First-principles data

Formula	Symmetry	System	Method	Result	observed
indium monotelluride	P6$_{3}$/mmc, no. 194	Pb$_\text{In}$, 1 in 16	PBE+D3(BJ)	a-axis length 4.326 Å; unit-cell parameter c 17.72 Å; avg. dopant–NN distance (4 neighbors) 3.004 Å; lattice volume change on a per-atom basis 0.635 %	-
KPd$_{2}$O$_{3}$	R$\bar{3}$m, no. 166	-	DFT-PBE	a-axis length 6.228 Å; unit-cell parameter c 18.56 Å; density ρ 4.793 g/cm³; mean nearest-neighbour (NN) spacing 2.163 Å; average bond length from K to its 6 closest atoms 2.757 Å	a = 6.073, c = 18.777 Å (powder X-ray diffraction)